Within SevenNet-l3i5 (machine-learned potential), Ru2BSb [P21] is found to have a ΔHf of 0.02 eV atom⁻¹.

Experimentally, GaSb (zinc blende, F-43m) has a highest zone-centre phonon of 225.6 cm⁻¹ (Raman scattering). 2H-GaSb was studied in PBE+D3(BJ) (remark: without LO-TO splitting), where its highest Γ-point phonon frequency equals 225 cm-1.

In5GaP6 [Cm, No. 8] was studied in r²SCAN, where its average electron effective mass equals 0.07 m₀.

When Mg3Bi2 (P-3m1) is measured, the formation enthalpy is -0.2628 eV/atom. trigonal Mg3Bi2 was studied in PET-MAD-S 1.6 (machine-learned potential), where its ΔHf equals -0.32 eV atom⁻¹.

InGa5N6 [P3m1, No. 156] was studied in GGA-PBE, where its atomic volume equals 12.5 A^3/atom.

rocksalt MgS (sheared by +3.6% between the [001] and [110] axes) was studied in B3LYP, where its computed bandgap equals 4.00 eV.

Within GGA-PBEsol, CsAuBr2Cl [Cm, No. 8] (at 1.5 GPa) (remark: doubtful: the gap is so narrow that the bands may be crossed or inverted) is found to have a computed Eg (direct) of 0.090 eV.

Within GGA-PBEsol, Ru2NiAl3 [Cmmm, No. 65] (biaxially strained by -0.75% in the (001) plane) is found to have an atomic volume of 12.6 A^3/atom.